Calculated properties

| formula | space group | case | theory | remark | result | experiment |
|---|---|---|---|---|---|---|
| α-vanadium pentoxide | - | under an applied pressure of 5 GPa | PBE | - | average volume per atom 12.2 Å^3/atom | V2O5 (Pmmn) at ambient pressure: volume 12.91 Å³/atom (diffraction) |
| GaAlNP | P3m1 | - | LDA | doubtful: it includes the strain energy of another functional's geometry | E_form -0.57 eV/atom | - |
| Ru3Ir | Imm2, orthorhombic | biaxial ε∥ = -0.8%, (100) plane | PBE | - | average DOS within approximately ±0.2 eV of the Fermi level 0.819 states/eV per atom; ⟨vF⟩ 5.882 10⁵ m/s; strain energy Es 4.064 meV atom⁻¹; average in-plane normal stress (+ tensile, − compressive) -5.650 GPa | - |
| Li2SrSnS4 | I-42m, tetragonal | uniaxial strain ε = +2.4% along [100] | HSE06@PBE | - | computed min. direct gap 3.571 eV | unstrained Li2SrSnS4 (I-42m): band gap 3.1 eV (powder, optical absorption edge) |
| D022 VAl3 | I4/mmm | - | PBE | - | average volume per atom 14.7 Å^3/atom | - |
| chalcopyrite cadmium silicon arsenide | - | - | mBJ | - | mh* (harmonic average over directions) 0.226 m_0 | - |
| ScB3N4 | Imm2, orthorhombic | under an applied pressure of 3 GPa | rVV10 | - | computed Eg 0.00 eV | - |
| AsFeO3 | R3m, rhombohedral | - | SevenNet-0 (machine-learned potential) | - | average volume per atom 13.9 Å^3/atom | - |